Computed values

## Ru5Rh4Pt (Pm), neutral O interstitial, 40-atom cell, from the pure elements
hybrid DFT (HSE06) results
remark: doubtful: it includes the strain energy of another functional's geometry
formation energy: 1.6 eV

## tetragonal RuNbO4 (P-421m), (100) surface plane, 9.6 Å thick film
hybrid DFT (HSE06) results
remark: doubtful: it includes the strain energy of another functional's geometry
surface energy per unit area: 1.1 J/m²

## MgPb4S4Se (C2/m), (010) surface, 8.2 Å film
hybrid DFT (HSE06) results
average nearest-neighbour interatomic distance: 2.618 Å
slab thickness between the outermost nuclei: 6.605 Å
minimum atomic pair distance r_min: 2.466 Å

## tetragonal TaRu5Si4 (P4/mmm)
DFT (r2SCAN) results
remark: doubtful
D(E) averaged from about 0.2 eV below to about 0.2 eV above EF: 0.304 states/eV per atom

## monoclinic Hf2TaSe4Te2 (C2/m), 2D sheet, 1L nanosheet
DFT (LDA) results
work function Φ: 5.0 eV

## tetragonal Sr2Zn4AlGe3 (P-4m2), neutral aluminum on the zinc site (Al(Zn)) (site 1 of 3), 30-atom simulation cell
hybrid DFT (HSE06) results
D(E) averaged from about 0.4 eV below to about 0.4 eV above EF: 0.182 states/eV per atom

## monoclinic Mo3IrPt2 (P2/m), (100) surface plane, 9.7 Å thick film
DFT (LDA) results
work function Φ: 5.2 eV

## hexagonal CaZnSi (P63/mmc), nickel on the zinc site (Ni(Zn)), substitution level 1/8
DFT (r2SCAN) results
cell length a: 4.142 Å
c-axis length: 8.462 Å
average distance from the dopant site to its 3 nearest neighbors: 2.287 Å
atomic volume change ΔΩ/Ω0: -0.470 %

## monoclinic Cd3Zn4O7 (Cm), neutral oxygen-site vacancy (V(O)) (site 4 of 7), relative to the pure elements, supercell of 28 atoms
MS-B86bl results
remark: doubtful: it includes the strain energy of another functional's geometry
formation energy: 2.4 eV

## cubic Mg6MnO8 (Fm-3m), sodium on the magnesium site (Na(Mg)), 4.17% Na-doped
hybrid DFT (HSE06) results
calculated maximum bandgap in the neighbourhood of the Fermi energy: 3.594 eV
calculated energy gap between occupied and unoccupied states: 0.195 eV
total spin magnetic moment of the cell: 11 μB
maximum local spin moment: 2.799 μB

## triclinic FePO4 (P-1)
r2SCAN+rVV10 results
maximum local spin moment: 3.971 μB
expt.: FePO4 (Pnma): ordered moment = 4.15 μB (for Fe, at 2 K, by neutron diffraction, on a powder)

## trigonal In6N3PAs2 (P31m), (10-10) surface plane, 5.8 Å thick film
DFT (r2SCAN) results
electron affinity (EA): 4.6 eV

## monoclinic CaP2N4 (Cc), antimony on the phosphorus site (Sb(P)) (site 2 of 2), substitution level 1/8
r2SCAN+D3(BJ) results
ΔE_sub: 4.2 eV

## tetragonal V4Ru4Ni5 (I4/m), (100) surface plane, 9.2 Å thick film
hybrid DFT (HSE06) results
remark: doubtful: it includes the strain energy of another functional's geometry
surface energy per unit area: 3.0 J/m²

## hexagonal CaYPd4Al2 (P-6m2), (11-20) surface plane, 10.8 Å thick film
r2SCAN+D3(BJ) results
D(E) averaged from about 0.2 eV below to about 0.2 eV above EF: 0.500 states/eV per atom

## tetragonal CaCoPdGe2 (I-4m2), (100) surface plane, 8.1 Å thick film
hybrid DFT (HSE06) results
net magnetic moment μ: 0.2 μ_B/atom

## orthorhombic Hf2ZrIrAu2Al3 (Amm2), (010) surface plane, 11.6 Å thick film
hybrid DFT (HSE06) results
D(E) averaged from about 0.2 eV below to about 0.2 eV above EF: 0.362 states/eV per atom

## trigonal Cd5ZnTe6 (P31m), (10-10) surface plane, 6.8 Å thick film
DFT-PBEsol results
IP: 5.4 eV

## Sc6Sb5Se (C2/m), (010) surface, 12.2 Å film
DFT-PBEsol results
surface energy per unit area: 1.2 J/m²

## Ca2Pd2Zn (C2/m)
DFT (r2SCAN) results
atomic volume: 21 Å³/atom

## LaScGa2 (Fm-3m)
PET-OMat-S (machine-learned potential) results
formation energy from the elements: -0.5 eV per atom

## tetragonal LaPb (I41/amd), (001) surface plane, 22.1 Å thick film
HSE12 results
D(E) averaged from about 0.2 eV below to about 0.2 eV above EF: 0.386 states/eV per atom

## orthorhombic Rb2NiSb2 (Cmcm), (100) surface plane, 14.7 Å thick film
PBEsol+U results
remark: doubtful: it includes the strain energy of another functional's geometry
surface energy per unit area: 0.2 J/m²

## trigonal HfZrSe2Te2 (P3m1), neutral zirconium-site vacancy (V(Zr)) (site 1 of 2), 48-atom simulation cell
r2SCAN+D3(BJ) results
remark: doubtful: the cell, or its vacuum, may be too small for this result
D(E) averaged from about 0.4 eV below to about 0.4 eV above EF: 0.184 states/eV per atom

## tetragonal Fe2Al (I41/amd), (110) surface plane, 6.3 Å thick film
HISS results
calculated bandgap: 0.0 eV

## Pt4S3Se5, 2D sheet
HISS results
calculated maximum bandgap in the neighbourhood of the Fermi energy: 2.383 eV
calculated energy gap between occupied and unoccupied states: 2.383 eV

## tetragonal Ir3Ni4 (I4/mmm), ruthenium on the iridium site (Ru(Ir)) (next to 8 Ir and 4 Ni), substitution level 1/15
PET-OMat-S (machine-learned potential) results
ΔE_sub: 0.0 eV

## tetragonal RhPt3 (I4/mmm), gold on the rhodium site (Au(Rh)), substitution level 1/8
optB88-vdW results
remark: doubtful: it includes the strain energy of another functional's geometry
ΔE_sub: 0.5 eV

## monoclinic Ga5Al7 (C2/m), (100) surface plane, 6.6 Å thick film
DFT (r2SCAN) results
remark: doubtful
D(E) averaged from about 0.2 eV below to about 0.2 eV above EF: 0.448 states/eV per atom

## trigonal Ge6SSe3Te2 (P3m1), neutral sulfur on the selenium site (S(Se)) (site 2 of 3), relative to the pure elements, supercell of 36 atoms
DFT (r2SCAN) results
formation energy: 0.0 eV

## orthorhombic MoInO4 (Cmmm)
DFT-PBEsol results
remark: without LO-TO splitting
ω_max(Γ): 776 cm^-1

## SrCa2Ga2 (I4/mmm), (100) surface, 14.5 Å film
hybrid DFT (HSE06) results
remark: doubtful: it includes the strain energy of another functional's geometry
surface energy per unit area: 0.5 J/m²